When the (110) face of Ge₂RuSnTh₂ (Imm2, orthorhombic) is calculated with r²SCAN+rVV10, the surface energy γ is 1.13 J/m².

We ran PBEsol on CdTe: CdTe with 1 In and 1 P added, and 1 Cd and 2 Te removed, in charge state −2, structure 54edfa and found that its energy difference ΔE with respect to the starting configuration is -0.14 eV.

We ran HSE (33% exact exchange) on ZnSe, doped with 10^15.9 cm⁻³ Li, grown at 700 °C with anion share 1 and found that its acceptor ionization energy is 0.0820 eV.

When ZnTe grown at 1000 °C (anion share 0.22) with P at a doping level of 10^18 cm⁻³ is calculated with r²SCAN, the log10 p (cm^-3) is 18.21, the acceptor ionization energy is 0.0447 eV, the log10 of the solid solubility limit in atoms/cm³ is 20.43 and the thermodynamic supersaturation is -1.19 eV.

We ran DFT (r2SCAN) on CsF₇SnZr (P-1, triclinic) and found that its volume is 18.1 Å³/atom.

When the (101) face of HfMoP₂Ru₂ (P2₁/m, monoclinic) is calculated with PET-MAD, on structures that it relaxed and DFT didn't (remark: on (101), nearest to Hf and Ru), the N₂ dissociation barrier starting from the gas-phase molecule, with energies and relaxed structures from a machine-learned interatomic potential is 0.43 eV, the N₂ dissociation barrier from the adsorbed state, with energies and relaxed structures from a machine-learned interatomic potential is 1.80 eV, the energy of the N₂ dissociation transition state, optimised and evaluated with a machine-learned interatomic potential is 0.43 eV and the N₂ dissociation final-state energy EFS (adjacent fragments, ML potential energies and geometries) is -1.01 eV.

When 1T-CCl₂Sc₂ is calculated with r²SCAN+rVV10, the calculated bandgap energy is 1.09 eV.

When InP, doped with 10^18.3 cm⁻³ Mg, grown at 1000 °C with anion share 0.6 is calculated with HSE (33% exact exchange) defect and phase energies in mass action, the log10 of the solid solubility limit in atoms/cm³ is 19.80 and the thermodynamic supersaturation is -0.329 eV.

When BaRu3C (Pm-3m) is calculated with DFT (r2SCAN), the volume is 15.5 Å³/atom.

When Heusler Au₂InZr (Fm-3m, cubic) is calculated with DFT (r2SCAN), the magnetic moment is 0.00 μB per atom.

When the (100) face of Ga₃Zr₂ (Fdd2, orthorhombic) is calculated with DFT (r2SCAN), the surface energy γ is 1.64 J/m².

We ran hybrid DFT (HSE06) on cesium lithium tungstate (CsLiWO₄) (P31c, trigonal) and found that its calculated minimum vertical gap between the valence and conduction bands is 6.40 eV.

We ran r²SCAN+rVV10 on Lu₂Sb₂ThZr (C2/m, monoclinic) and found that its formation energy is -0.78 eV atom⁻¹.

We ran DFT (r2SCAN) on titanium dioxide-II and found that its hole self-trapping energy is 0.31 eV and its hole polaron level above the VBM is 1.19 eV.

We ran DD-r²SCANH with spin-orbit coupling on defect chalcopyrite cadmium gallium selenide and found that its calculated bandgap energy is 2.72 eV. Experiment gives CdGa2Se4 (I-4) a band gap of 2.47 eV (powder, 295 K, diffuse reflectance).

We ran r²SCAN+rVV10 on CuAlGeTe4 (I-4) and found that its volume is 29.5 Å³/atom.

When BP, doped with 10^19 cm⁻³ Be, grown at 1100 °C with anion share 0.5 is calculated with r²SCAN (remark: an upper limit), the log10(compensating charge concentration [cm^-3]) is 12.

We ran GW (G₀W₀@r²SCAN) on Ca₂Cl₆Se₃Sr₄ (C2/m, monoclinic) and found that its calculated bandgap energy is 5.74 eV.

We ran hybrid DFT (HSE06) on NiO₄Pd (P2/m, monoclinic) and found that its calculated bandgap energy is 0.61 eV.

We ran DFT (r2SCAN) on the (210) face of CoMoP (Pnma, orthorhombic) and found that its vacuum work function is 4.61 eV.

When ZnO doped with lithium (10^20.7 cm⁻³) and fluorine (10^17.9 cm⁻³) and annealed at 900 °C following growth at 1000 °C in 10^0 bar of hydrogen with anion share 0.9 is calculated with r²SCAN (remark: hydrogen from H2 or its compound with the anion, whichever gives it the lower chemical potential), the EF at 300 K is 0.00421 eV, the acceptor ionization energy is 0.234 eV, the log10(compensating charge concentration [cm^-3]) is 18.29, the log10 of the solid solubility limit in atoms/cm³ is 20.82 and the thermodynamic supersaturation is -0.0317 eV.

When vanadyl arsenate (VO(AsO₄)) (P4/n, tetragonal) is calculated with r²SCAN+rVV10, the formation energy is -1.90 eV atom⁻¹.

When the (001) surface of KAg2TaS4 (I-42m) is calculated with r²SCAN+rVV10, the ionization energy (IE) calculated with a semilocal XC functional is 6.20 eV and the semilocal EA is 3.96 eV.

When ditellurium iodide (Te₂I) (P4/nmm, tetragonal) (compare: structure) is calculated with RPBE, the electronic band gap from the Hammer–Hansen–Nørskov (RPBE) functional is 0.00 eV. Experiment gives Te2I (phase not stated) a band gap of 0.69 eV (single crystal, thermal gap from conductivity, electrical conductivity vs temperature).